{"formula": "calcium iron oxide CaFe₁₀O₁₆", "sg": "C222₁, orthorhombic", "xc": "r2SCAN+U", "maximum on-site magnetic moment [μ_B]": 3.94, "spontaneous magnetization [T]": 0.38, "min(E_non-FM) − E_FM [meV per magnetic atom]": -265}
{"formula": "strontium cobalt nitride Sr₂CoN₂", "sg": "I4/mmm, tetragonal", "xc": "r²SCAN", "net magnetization [Bohr magnetons per atom]": 0.00}
{"formula": "B₂O₂S", "sg": "P1, triclinic", "xc": "r²SCAN", "ΔH_f [eV atom⁻¹]": -1.84}
{"formula": "cerium cobalt selenide Ce₂CoSe₄", "sg": "Pc, monoclinic", "xc": "HSE", "calculated energy band gap [eV]": 1.96}
{"formula": "WFeB", "sg": "Pnma", "xc": "r²SCAN", "ΔH_f [eV atom⁻¹]": -0.30}
{"formula": "rock-salt ThC", "sg": "Fm-3m", "case": "(100) surface", "xc": "GGA-PBEsol", "E_surf [J/m2]": 0.98}
{"formula": "Sc₃ZrO₅N", "sg": "I2₁2₁2₁, orthorhombic", "xc": "diffusion Monte Carlo on cohesion (with LDA's fixed nodes, against r2SCAN+rVV10)", "cohesive energy correction ΔE_coh from diffusion quantum Monte Carlo [eV atom⁻¹]": -0.15}
{"formula": "zirconium manganese silicide Zr₄MnSi", "sg": "P4/mcc, tetragonal", "case": "(110) face", "xc": "r²SCAN", "E_surf [J/m2]": 2.24}
{"formula": "iron silicide Fe₈Si", "sg": "R3̄, rhombohedral", "case": "(0001) face", "xc": "r²SCAN", "E_surf [J/m2]": 2.67}
{"formula": "Ge₃Si₄P₂S₃", "sg": "C222, orthorhombic", "xc": "r2SCAN+rVV10", "ΔH_f [eV atom⁻¹]": -0.28}
{"formula": "Mg2ZnO3", "sg": "Cmc21", "xc": "HSE", "calculated E_g (direct) [eV]": 4.31}
{"formula": "ReSi18N30H11", "sg": "P1", "xc": "r²SCAN", "average volume per atom [Å³/atom]": 10.2}
{"formula": "Na₄Ba₈IBr₃O₂₄", "sg": "Pm3̄m, cubic", "xc": "r²SCAN", "ΔH_f [eV atom⁻¹]": -1.67}
{"formula": "hafnium zirconium nitride Hf₄Zr₃N", "sg": "P1, triclinic", "xc": "r²SCAN", "net magnetization [Bohr magnetons per atom]": 0.00}
{"formula": "Cr3NiGe4", "sg": "R3", "xc": "r²SCAN", "modulus of rigidity (G) [GPa]": 70, "elastic modulus [GPa]": 167}
{"formula": "Mn-Pt-Cu compound MnPtCu", "sg": "Pmm2, orthorhombic", "xc": "r²SCAN", "ΔH_f [eV atom⁻¹]": -0.47}
{"formula": "strontium nickel fluoride SrNiF₆", "sg": "P4₂/mcm, tetragonal", "xc": "r²SCAN", "average volume per atom [Å³/atom]": 13.1, "experimental value": "SrNiF6 (R-3m): volume = 12.02 Å³/atom (diffraction)"}
{"formula": "cobalt nitride Co₂N", "sg": "Cmmm, orthorhombic", "xc": "GGA-PBEsol", "crystal density [g/cc]": 8.18, "energy relative to competing phases [meV/atom]": 105, "DOS(E_F) [per eV per atom]": 0.90, "experimental value": "Co2N (Pnnm): density = 7.66 g/cm³ (X-ray density)"}
{"formula": "TeS₄O₁₄", "sg": "P2₁/c, monoclinic", "xc": "r2SCAN+D4", "net magnetization [Bohr magnetons per atom]": 0.00}
{"formula": "Cu3ZnO4", "sg": "Cm", "xc": "r²SCAN", "calculated E_g (direct) [eV]": 0.13}
{"formula": "zirconium boride Zr₇B₃", "sg": "Cmcm, orthorhombic", "xc": "r²SCAN", "crystal density [g/cc]": 6.39, "energy relative to competing phases [meV/atom]": 83, "crystal binding energy relative to isolated atoms [eV atom⁻¹]": 6.24, "DOS(E_F) [per eV per atom]": 0.95}
{"formula": "lanthanum yttrium oxide La₃YO₆", "sg": "C2/m, monoclinic", "xc": "the RPA on the volume (on r2SCAN's orbitals)", "volume in the random-phase approximation [Å³/atom]": 15.64}
{"formula": "vanadium copper phosphide VCu₃P₂", "sg": "P4̄m2, tetragonal", "xc": "r2SCAN+rVV10", "calculated energy band gap [eV]": 0.00}
{"formula": "Ti2TaVN6", "sg": "Pmn21", "xc": "r²SCAN", "average volume per atom [Å³/atom]": 9.2}
{"formula": "LiVPO4", "sg": "Pnma", "xc": "r2SCAN+U", "crystal density [g/cc]": 3.48, "energy relative to competing phases [meV/atom]": 14}
{"formula": "Y-Mg-Cu compound YMgCu₄", "sg": "P6₃mc, hexagonal", "case": "(202̄1) face", "xc": "r²SCAN", "E_surf [J/m2]": 1.45}
{"formula": "aluminum carbide Al₃C", "sg": "P2₁/m, monoclinic", "xc": "r²SCAN", "ΔH_f [eV atom⁻¹]": -0.04}
{"formula": "As", "sg": "R3̄m, rhombohedral", "xc": "r2SCAN+rVV10", "crystal density [g/cc]": 5.24, "energy relative to competing phases [meV/atom]": 7, "crystal binding energy relative to isolated atoms [eV atom⁻¹]": 3.05, "DOS(E_F) [per eV per atom]": 0.12, "experimental value": "As (A7, R-3m): density = 5.72 g/cm³ (298 K)"}
{"formula": "CoMn2S3", "sg": "Immm", "xc": "r2SCAN+rVV10", "net magnetization [Bohr magnetons per atom]": 0.00}
{"formula": "Rb₇InGe₈Te₁₂", "sg": "R3, rhombohedral", "xc": "r2SCAN+rVV10", "calculated energy band gap [eV]": 1.15}
{"formula": "Ag₂CuPO₄", "sg": "C2/c, monoclinic", "xc": "r2SCAN+rVV10", "ΔH_f [eV atom⁻¹]": -1.30}
{"formula": "molybdenum carbide Mo₂C", "sg": "P3̄1m, trigonal", "case": "(101̄1) face", "xc": "r²SCAN", "E_surf [J/m2]": 2.78}